Task: estimate the r2SCAN result for SrYPt2P2 (P-3m1).
Answer: density of states within about 0.2 eV of the Fermi level 0.189 states/eV per atom

Q: What does MACE-MPA-0+D3(BJ) (machine-learned potential) give for HfSn3S4Se4 (Cm)?
A: The formation energy is -0.7 eV/atom.

Task: estimate the Hartree-Fock result for Te-site Bi in alpha-TeO2 (P41212) (1 in 8).
Answer: net spin moment of the cell 1 μB and largest spin moment on one atom 0.358 μB

Q: What does vdW-DF2 give for Zn-site Ag (site 3 of 3) in Sr1 Zn11 (I41/amd) (1 in 22)?
A: The density of states within about 0.4 eV of the Fermi level is 0.221 states/eV per atom.

Task: estimate the r2SCAN result for a neutral Mo monovacancy in B2 Mo1 Sc1 (Amm2) (28-atom cell, from the pure elements).
Answer: formation energy 4.1 eV

Q: What does LDA give for Mg2 S5 Se1 Zn4 (Cm)?
A: The calculated widest gap near the Fermi level is 2.096 eV and the calculated gap between filled and empty levels is 2.096 eV.

Q: What does r2SCAN+rVV10 give for In1 Sb1 Se5 Sn2 (Cmc21)?
A: The volume is 27 Å³/atom.

Q: What does PBEsol give for the La1 Ni1 P2 Rh1(100) surface (P4/nmm) (6.1 Å film)?
A: The surface energy is 1.4 J/m2.

Q: What does PBEsol give for the Ge2 Sn1 Te4(110) surface (C2/m) (11.6 Å film)?
A: The surface energy is 0.3 J/m2.

Q: What does SCAN+rVV10 give for Al-site Sn in Al1 Mg3 Zn8 (R3m) (1 in 4) (remark: doubtful: it includes the strain energy of another functional's geometry)?
A: The substitution energy is 0.5 eV.

Q: What does PBEsol give for the S1 Se4 Sn5(110) surface (C2/m) (7.9 Å film)?
A: The ionization potential is 4.5 eV.

Task: estimate the MS-PBEl result for Au4 La1 Mg2 Zn1 (R-3m).
Answer: density of states within about 0.2 eV of the Fermi level 0.467 states/eV per atom

Q: What does HSE06 give for Cd1 Hg3 S6 Zn2 (P3m1)?
A: The calculated widest gap near the Fermi level is 1.211 eV and the calculated gap between filled and empty levels is 1.211 eV.

Q: What does r2SCAN+D4 give for neutral H in an interstitial position in Al2 Ga6 N1 P7 (Pm) (32-atom cell, from the pure elements) (remark: doubtful: it includes the strain energy of another functional's geometry)?
A: The formation energy is 0.1 eV.

Task: estimate the HSE06 result for the Ba1 Cu2 Mg1(11-20) surface (P63/mmc) (9.0 Å film) (remark: doubtful: it includes the strain energy of another functional's geometry).
Answer: surface energy 0.6 J/m2

Task: estimate the HSE06 result for Ag-site Mn (6-fold site) in Ag4 O4 S1 Te1 (P213) (1 in 16).
Answer: substitution energy -0.9 eV

Task: estimate the r2SCAN result for Ag1 O3 V1 (P1).
Answer: lattice constant a 3.553 Å, lattice constant b 8.011 Å and lattice constant c 9.222 Å

Q: What does r2SCAN give for Ca1 P4 Pd4 Sr3 (Pmm2) (remark: doubtful: the cell and its end members may not have kept one structure)?
A: The energy of mixing from CaPdP and SrPdP in the Pmc21 structure is 8.874 meV/atom.

Q: What does PBEsol give for Co6 Mo1 Pt6 Ti2 W1 (I-42m)?
A: The density of states within about 0.4 eV of the Fermi level is 0.979 states/eV per atom, the spin polarisation near the Fermi level is -37.63 %, the largest spin moment on one atom is 1.402 μB and the energy of mixing from TiMoCo3Pt3 and TiWCo3Pt3 in the P-4m2 structure is -0.252 meV/atom.

Q: What does PBEsol give for La4Ag3Sn (I4/mmm)?
A: The lowest optical phonon at the zone centre (negative if imaginary) is 34.34 cm⁻¹.

Q: What does PBEsol give for Ge-site As (next to 2 Ge and 2 Si) in Ge4 Si5 Sn3 (Pm) (1 in 8)?
A: The substitution energy is 0.4 eV.

Task: estimate the HSE06+D3(BJ) result for S3 Se1 Ta1 W1 (Cm).
Answer: formation energy -1.0 eV/atom

Task: estimate the HISS result for O2 Sn1 (C2/m).
Answer: volume 12 Å³/atom
In the lab, O2 Sn1 (P42/mnm) shows a volume of 11.92 Å³/atom (diffraction).

Task: estimate the SevenNet-l3i5 (machine-learned potential) result for La1 Mg2 Zn4 (I4/mmm).
Answer: lowest optical phonon at the zone centre (negative if imaginary) 39.10 cm⁻¹

Q: What does r2SCAN give for S-site Cl (site 5 of 5) in Mg2 Pb5 S5 Se2 (Cm) (1 in 15)?
A: The lattice constant a is 7.003 Å, the lattice constant b is 4.095 Å, the lattice constant c is 24.50 Å, the mean distance from the doped site to its 6 nearest neighbours is 3.037 Å and the change in volume per atom is 0.674 %.

Q: What does HSE06 give for As7 Ga8 Sb1 (Pm)?
A: The calculated widest gap near the Fermi level is 0.912 eV and the calculated gap between filled and empty levels is 0.912 eV.

Q: What does PBEsol give for Ba2 Cl6 Sr1 (Immm)?
A: The shear modulus (Hill average) is 13.38 GPa, the Young's modulus (Hill average) is 35.60 GPa, the Poisson's ratio (Hill average) is 0.330, the longitudinal speed of sound in a polycrystal is 3.870 km/s and the transverse speed of sound in a polycrystal is 1.949 km/s.

Q: What does r2SCAN+D3(BJ) give for an atomically thin sheet of Ag1 F12 P2 (P-1) (1 layer)?
A: The cleavage energy is 0.2 J/m2.

Task: estimate the DD-PBE0 result for In-site Y (site 1 of 3) in Al3 Ga1 In3 N7 (Cm) (1 in 6).
Answer: calculated widest gap near the Fermi level 2.427 eV and calculated gap between filled and empty levels 2.427 eV

Q: What does PBEsol give for a neutral N monovacancy (next to 2 Hf and 4 Zr) in Hf2 N8 Nb1 Zr5 (P2/m) (32-atom cell)?
A: The density of states within about 0.4 eV of the Fermi level is 0.339 states/eV per atom.

Q: What does PBEsol give for Ti substituting for Np in NpH2 (Fm-3m) (1 in 8) (remark: not the ground state)?
A: The substitution energy is -1.2 eV.

Q: What does r2SCAN give for the Bi1 Cs1 F6 Hg1(11-20) surface (P312) (12.5 Å film)?
A: The mean distance to the nearest neighbour is 2.236 Å, the distance between the film's outermost nuclei is 10.77 Å and the shortest distance between two atoms is 1.993 Å.